Computed values

At the DFT-r2SCAN level, KH$_4$Cl$_5$ (I4$_1$/a) shows an E$_{hull}$ of 6 meV atom⁻¹, an atomization energy per atom of 2.59 eV atom⁻¹ and a density of 1.49 g/cm3.
Experimentally, EuLu2O4 (Pnma) has a saturation moment per atom of 1 μB (powder, in a saturating field, 1.8 K, SQUID magnetization to 5 T). According to DFT-r2SCAN, EuLu$_2$O$_4$ (Pnma) has a magnetization M of 0.00 μB/atom.
According to r²SCAN+rVV10, Ba$_2$Mg$_2$Sb$_2$O (P6$_3$/mmc) has a NN Mg–O separation of 1.96 Å, a NN Ba–O separation of 2.76 Å, a NN Mg–Sb separation of 2.87 Å and a NN Ba–Sb separation of 3.55 Å.
According to r²SCAN+U, K$_3$SrNi$_2$F$_9$ (P-3m1) has a number of electrons in occupied 3p states per K atom of 6.0, a normalized first moment of the occupied K 3p projected density of states about the VBM of -10.98 eV, a number of electrons in occupied 3d states per Ni atom of 8.1, a normalized first moment of the occupied Ni 3d projected density of states about the VBM of -1.35 eV, a number of electrons in occupied 2p states per F atom of 5.8 and a normalized first moment of the occupied F 2p projected density of states about the VBM of -2.36 eV.
Experiment gives C2H2CdIN3S (Pbcn) a volume of 16.57 Å³/atom (293 K, diffraction). At the r²SCAN+rVV10 level, C$_2$H$_2$CdIN$_3$S (Pbcn) shows a volume of 16.3 Å³/atom.
According to DFT-r2SCAN, Na$_4$TcN$_3$ (Cc) has a principal component of the electric field gradient at the technetium site of 23.8 ×10²¹ V/m², an asymmetry parameter of the electric field gradient at Tc of 0.37, a modulus of the technetium nuclear quadrupole coupling e²Qq/h of 74.2 MHz and a highest Tc NQR frequency of 12.2 MHz.
According to DFT-r2SCAN, Ir$_8$Pd (I4/mmm) has a D(E$_F$) of 1.03 per eV per atom.
At the DFT-r2SCAN level, Ti$_3$PdZn$_4$ (P4/mmm) shows a number of electrons in occupied 3d states per Ti atom of 3.2, an occupied Ti 3d band centre relative to E$_F$ of -1.56 eV, a number of electrons in occupied 4d states per Pd atom of 9.6, an occupied Pd 4d band centre relative to E$_F$ of -3.25 eV, a number of electrons in occupied 3d states per Zn atom of 9.9 and an occupied Zn 3d band centre relative to E$_F$ of -7.44 eV.
At the r²SCAN+rVV10 level, CsAgAl$_2$Cl$_8$ (P-3) shows an E$_f$ of -1.81 eV atom⁻¹.
At the DFT-HSE06 level, Zr3CTe3 (P21/m) shows a calculated energy band gap of 0.00 eV.
At the DFT-r2SCAN level, K$_5$AgP$_2$ (P6$_3$/mmc) shows a non-SOC r2SCAN band gap of 0.88 eV.
At the r²SCAN+rVV10 level, ICl2 (P1) shows an electron effective mass along a direction 17° from the reciprocal axis c* of 0.50 mₑ, an electron effective mass m$_e$* (12° off the b-axis) of 2.7 mₑ and an electron mass in a direction 18° away from the perpendicular to the b–c plane of 3.6 mₑ.